crystal & symmetry & case & lab value & method & remark & result \\
\hline
Sr₄Ca₂SnGeSe₈ & C2/m & +1.2% shear deformation between [001] and [010] & - & PBEsol & - & E_strained − E_unstrained 0.637 meV per atom; shearing stress (τ) 0.621 GPa \\
KBaAs & F-43m & - & - & SOGGA & - & electron band mass 0.23 m₀ \\
Fe₇Pd₂ & P-3m1 & - & - & PBEsol & - & calculated VBM–CBM gap 0.00 eV \\
Al₂Se₃ & Pna2₁ & pressure: 6 GPa & Al2Se3 (Cc) at ambient pressure: volume 24.63 Å³/atom (diffraction) & PET-MAD-S 1.6 (machine-learned potential) & - & cell volume per atom 20.2 Å³ per atom \\
Au₂CuAlTe₄ & C2 & - & - & MS-B86bl & - & near-Fermi-level density of states (DOS, window half-width ≈ 0.4 eV) 0.529 states/eV per atom \\
CsZnCdBO₃Cl₂ & R3 & - & - & r2SCAN & - & cell volume per atom 25.0 Å³ per atom \\
B₇N₂P₅ & I-4m2 & - & - & PET-OMat-S (machine-learned potential) & - & lowest optical phonon frequency at Γ (imaginary shown as negative) 142.3 1/cm \\
RbCdInCl₆ & P312 & - & - & PBEsol & - & bulk modulus K 17 GPa \\
YMnCuP₂ & I-4m2 & - & - & SCAN+rVV10 & not the ground state; doubtful: it relaxed to a cell whose proportions differ from the given one's by over 8% & near-Fermi-level density of states (DOS, window half-width ≈ 0.2 eV) 0.495 states/eV per atom; spin polarisation near the Fermi level -24.19 %; maximum site-projected spin moment 3.273 μB \\
TlAlPo₂ & I4/mcm & - & - & LDA & - & cell volume per atom 30.7 Å³ per atom \\
RbIn₂GaI₄ & P2/m & - & - & PBEsol & - & Debye characteristic temperature from elastic data 118.8 K \\
Cu₆BiSbSe₈ & Amm2 & biaxially strained by +2.4% in the (001) plane & - & r2SCAN & - & E_strained − E_unstrained 3.948 meV per atom; mean in-plane stress σ_∥ (positive = tensile) 1.138 GPa \\
PtNi3Ge2 & P4mm & - & - & PET-OMat-S (machine-learned potential) & - & shear modulus (VRH average) 24.77 GPa; Young's modulus (Voigt–Reuss–Hill average) 70.93 GPa; C11 196.3 GPa; C12 166.2 GPa; C13 138.0 GPa; C33 291.4 GPa \\
CrCoF₆ & R-3 & - & - & PBEsol & - & lowest optical phonon frequency at Γ (imaginary shown as negative) 127.6 1/cm \\
Cd₄SSe₂Te & P-4m2 & ε_[001] = +0.5%, uniaxial & - & PBEsol & - & electron band mass 0.05 m₀ \\
Hf2Mn2Zn & Immm & - & - & vdW-DF-C09 & - & near-Fermi-level density of states (DOS, window half-width ≈ 0.2 eV) 1.099 states/eV per atom \\
RbNaLiNiO₂ & I-4m2 & cell parameters taken from KNaLiNiO₂ & - & HSE06 & - & magnetization M 0.17 μ_B/atom \\
ε-MoO₃ & - & - & MoO3 (Pnma): volume 12.68 Å³/atom (diffraction) & r2SCAN+rVV10 & - & cell volume per atom 12.3 Å³ per atom \\
Ti₃Se & Cmcm & - & - & r2SCAN & - & bulk modulus K 135 GPa \\
Cr₂Ni₂C & R-3m & - & - & LAK & - & near-Fermi-level density of states (DOS, window half-width ≈ 0.2 eV) 1.298 states/eV per atom \\
Mn2FeGa & P4/mmm & - & - & MS-B86bl & - & enthalpy of formation -0.12 eV atom⁻¹ \\
InBi₂Se₄ & R-3m & - & - & rVV10 & - & C33 48.73 GPa; C44 20.71 GPa; Poisson's ratio (Hill) 0.337 \\
Hf₃VNi₄ & P4/mmm & - & - & LDA & doubtful & lowest optical phonon frequency at Γ (imaginary shown as negative) 48.71 1/cm \\
HfPd₃Si₄ & Pm & - & - & LDA & - & near-Fermi-level density of states (DOS, window half-width ≈ 0.2 eV) 0.337 states/eV per atom \\